| crystal | symmetry | case | functional | average volume per atom [Å3/atom] | lab value |
|---|---|---|---|---|---|
| HfO$_6$Pb$_2$Sn | R3m | - | SevenNet-l3i5 (machine-learned potential) | 14.5 | - |
| LaPt$_5$ | P6/mmm | +0.8% uniaxial strain along [1-100] | optB88-vdW | 19.3 | unstrained LaPt5 (P6/mmm): volume = 18.42 Å³/atom (diffraction) |
| ordered Sn$_{0.75}$Si$_{0.25}$ | P3m1 | -3% biaxial strain in the (0001) plane | SCAN | 29.8 | - |
| CdMg$_2$SSe$_2$ | Cmc2$_1$ | - | PBEsol | 25.5 | - |
| CuPt-ordered InGaAs2 | R3m | +4.5% biaxial strain in the (0001) plane | PBE+D3(BJ) | 27.5 | - |
| ordered AlTe$_{0.5}$Se$_{0.5}$ | R3m | - | optB88-vdW | 28.6 | - |
| tetragonal perovskite BTO | - | - | PBEsol | 12.8 | volume = 12.85 Å³/atom (diffraction) |
| Eu$_2$MgO$_3$ | Immm | -1.6% biaxial strain in the (010) plane | PBEsol | 13.3 | - |
| A7 antimony | - | -2% uniaxial strain along [11-20] | PBEsol | 29.7 | unstrained Sb (R-3m): volume = 29.99 Å³/atom (78 K, diffraction) |
| AlBi₂O₆Ti | #225 | under 9 GPa | PBE | 11.2 | - |
| ordered Al$_{0.75}$Ga$_{1.25}$O$_3$ | P1 | - | PBE | 9.3 | - |
| Mg$_6$O$_7$Zn | C2/m | -0.5% biaxial strain in the (100) plane | PBEsol | 9.3 | - |
| B1 silver(I) bromide | - | -0.5% biaxial strain in the (111) plane | PBEsol | 22.8 | unstrained AgBr (Fm-3m): volume = 24.04 Å³/atom (diffraction) |
| CuGaSe$_4$Zn$_2$ | R3m | +1% biaxial strain in the (0001) plane | PBEsol | 22.6 | - |
| θ-aluminum oxide | C2/m | +1.2% uniaxial strain along [001] | PBEsol | 9.5 | unstrained Al2O3 (C2/m): volume = 9.37 Å³/atom (diffraction) |
| BMg$_6$NZn$_2$ | P4/mmm | - | PET-OMat-S (machine-learned potential) | 17.3 | - |